AM05 gives PbSi$_{5}$C$_{4}$Ge$_{2}$ (space group Pmm2) (remark: doubtful: it includes the strain energy of another functional's geometry) a formation energy of 0.43 eV per atom.
r²SCAN gives Si$_{3}$C (space group R3m) (pressurized to 5 GPa) a volume of 14.1 Å³ per atom.
rev-vdW-DF2 gives Cs$_{2}$NaYF$_{6}$ (space group Fm$\bar{3}$m) an electron effective mass of 0.44 electron masses.
LDA gives GaAs (space group P63/mmc) a density of states within about 0.2 eV of the Fermi level of 0.410 states/eV per atom, a mean Fermi velocity of 8.696 10⁵ m/s, a shear modulus (Hill average) of 21.64 GPa, a Young's modulus (Hill average) of 59.76 GPa, an energy relative to the zinc blende structure of 314.8 meV/atom and a Poisson's ratio (Hill average) of 0.381. In the lab, GaAs (F-43m) shows a shear modulus of 46.6 GPa and a Poisson's ratio of 0.24. In the lab, GaAs (zincblende, F-43m) shows a Young's modulus of 120.4 GPa (isotropic polycrystal average).
GW (G₀W₀@PBE) predicts that zinc-blende CdS has a theoretical smallest direct gap of 2.173 eV. As measured, CdS (F-43m) has a band gap of 2.42 eV (sphalerite, 298 K).
LDA gives a free-standing 2D crystal of BN (+1.2% uniaxial strain along the shortest lattice vector) (remark: without LO-TO splitting) a highest zone-center phonon of 1375 cm⁻¹.
GGA-PBE gives Cu2InAlSe4 (space group P-3m1) (+2.25% uniaxial strain along [11-20]) an electron effective mass of 0.14 electron masses.
GGA-PBE predicts that HfSnO$_{4}$ (space group P$\bar{4}$2$_{1}$m) (remark: without LO-TO splitting) has a highest zone-center phonon of 748 cm⁻¹.
GGA-PBE predicts that InGa2PAs2 (space group P3m1) (-2.4% uniaxial strain along [1-100]) has an energy relative to the unstrained cell of 3.886 meV/atom and a uniaxial stress, positive in tension of -2.161 GPa.
LDA gives ordered CdSe$_{0.75}$S$_{0.25}$ (space group Pm$\bar{3}$m) (-1% (001) biaxial strain) (remark: doubtful) a density of states within about 0.2 eV of the Fermi level of 0.188 states/eV per atom.
rev-vdW-DF2 predicts that ordered Hf$_{0.5}$Zr$_{0.5}$O$_{2}$ (space group P2$_{1}$/c) has an energy relative to the Pc structure of 47.76 meV/atom.
GW (G₀W₀@PBE) gives Pb$_{2}$F$_{2}$ClBr (space group P4mm) (uniaxial strain ∥ [100]: +3%) a theoretical smallest direct gap of 4.240 eV.
r²SCAN gives pyrite-type OsS$_{2}$ a longitudinal speed of sound in a polycrystal of 6.610 km/s, a transverse speed of sound in a polycrystal of 4.011 km/s and an elastic Debye temperature of 535.8 K.
GGA-PBEsol predicts that AlVAs$_{2}$Br$_{2}$ (space group I$\bar{4}$m2) (+2% (001) biaxial strain) (remark: doubtful) has a volume of 22.6 Å³ per atom.
PET-MAD-S 1.6+D3(BJ) (machine-learned potential) gives zinc-blende InAs (space group F-43m) (-1% uniaxial strain along [111]) a volume of 27.9 Å³ per atom. As measured, unstrained InAs (F-43m) has a volume of 27.79 Å³/atom (diffraction).
PBEsol+SOC gives NiAs-type NiSb (+1% (0001) biaxial strain) a density of states within about 0.2 eV of the Fermi level of 0.544 states/eV per atom and a mean Fermi velocity of 5.675 10⁵ m/s.
GGA-PBEsol gives Ta2NbAl9 (space group Fmmm) (+1.6% uniaxial strain along [001]) a volume of 16.0 Å³ per atom.
GGA-PBEsol gives Ti2NbCo4Al5 (space group Pm) (-2.25% biaxial strain in the (100) plane, other dimensions held) a mean distance to the nearest neighbour of 2.499 Å, a shortest distance from Nb to its first shell of neighbours of 2.564 Å and a longest distance from Nb to its first shell of neighbours of 2.703 Å.
GFN1-xTB (tight binding) gives Ga5AlN6 (space group P3m1) (-1.2% biaxial strain in the (0001) plane) an energy relative to the unstrained cell of 2.529 meV/atom and a mean in-plane stress, positive in tension of -2.679 GPa.
revPBE+D3(BJ) gives Al8Te2Se3S3 (space group P3m1) an electron effective mass of 0.65 electron masses.
GGA-PBEsol gives CaMg$_{2}$As$_{2}$ (space group P$\bar{3}$m1) a bulk modulus of 53 GPa.
PBE+D3(BJ) predicts that ordered Sn$_{0.5}$Si$_{0.5}$SSe (space group P2/m) has a formation energy of -0.44 eV per atom.
revPBE predicts that Ba$_{2}$RuTaO$_{6}$ (space group P4/mmm) has a magnetic moment of 0.10 μB per atom.
PET-OMat-S (machine-learned potential) gives ordered Mg$_{0.25}$Cd$_{0.75}$Se$_{0.5}$Te$_{0.5}$ (space group P3m1) a shear modulus (Hill average) of 13.69 GPa, a Young's modulus (Hill average) of 36.75 GPa, an elastic constant C11 of 58.48 GPa, an elastic constant C12 of 31.64 GPa, an elastic constant C13 of 26.54 GPa and an elastic constant C33 of 63.36 GPa.
GGA-PBE predicts that PbSnSTe (space group Pmmn) (uniaxial strain ∥ [001]: +1.2%) has an energy relative to the unstrained cell of 0.621 meV/atom and a uniaxial stress, positive in tension of 0.572 GPa.
r²SCAN gives CrO (space group P4$_{2}$/mmc) (+1.6% (001) biaxial strain) a lattice constant a of 2.984 Å, a lattice constant c of 5.313 Å, a density of 4.772 g/cm³, a mean distance to the nearest neighbour of 1.998 Å, a shortest distance from Cr to its first shell of neighbours of 1.998 Å and a longest distance from Cr to its first shell of neighbours of 1.998 Å.
PET-OMat-S (machine-learned potential) gives InBPSb (space group R3m) a volume of 22.3 Å³ per atom.
rev-vdW-DF2 predicts that TaSi3C2Ge2 (space group P3m1) has a theoretical band gap of 0.00 eV.
GGA-PBEsol gives cubic perovskite SrZrO$_{3}$ a shear modulus (Hill average) of 94.48 GPa, a Young's modulus (Hill average) of 238.0 GPa, an energy relative to the Pnma structure of 57.58 meV/atom, a Poisson's ratio (Hill average) of 0.259 and a longitudinal speed of sound in a polycrystal of 7.375 km/s. As measured, SrZrO3 (Pnma) has a Poisson's ratio of 0.25. As measured, SrZrO3 (perovskite, Pnma) has a Young's modulus of 169.5 GPa (ceramic, pressureless sintered, nanoindentation).
MS2 gives rock-salt RbF (space group Fm-3m) a volume of 22.7 Å³ per atom. Experimentally, it has a volume of 22.43 Å³/atom (diffraction).
GGA-PBE predicts that ordered MnSe$_{0.5}$Te$_{0.5}$ (space group P$\bar{6}$m2) (remark: not the ground state) has a formation energy of -0.20 eV per atom.
GGA-PBE gives HfSiCSn (space group P3m1) (remark: doubtful: it includes the strain energy of another functional's geometry) a formation energy of 0.42 eV per atom.